Simulation summary

CoPdGeSi (P21)
functional: PBE
volume: 14 Å³/atom

CuInSe2 (P3m1), +2% biaxial strain in the (0001) plane
functional: PBEsol
calculated band gap: 0.0 eV
experiment: unstrained CuInSe2 (chalcopyrite, I-42d): band gap = 1.02 eV

BiSeBr (Pnma, no. 62)
functional: PBEsol+D3
electron effective mass: 0.30 m_e

beta-PbO2 (P42/mnm, no. 136), [001] axis strained uniaxially by -3%
functional: PBEsol
energy relative to the unstrained cell: 7.215 meV/atom
uniaxial stress, positive in tension: -5.616 GPa

Mo5Ni (Cmmm, no. 65), under 7.5 GPa
functional: LDA (VWN)
density of states within about 0.2 eV of the Fermi level: 0.984 states/eV per atom

WMoS2Se2 (P-6m2), +1% biaxial strain in the (0001) plane
functional: GFN1-xTB (tight binding)
remark: doubtful: it relaxed to a cell whose proportions differ from the given one's by over 8%
calculated smallest direct gap: 0.431 eV
experiment: WMoS2Se2 (alloy, P63/mmc): optical gap = 1.74 eV (nanostructure, UV-Vis absorbance)

GeSi5N8 (Pm, no. 6)
functional: HSE06@PBE
calculated band gap: 5.4 eV

PbZnF4 (Cmc21, no. 36)
functional: PET-MAD-S 1.6 (machine-learned potential)
volume: 14 Å³/atom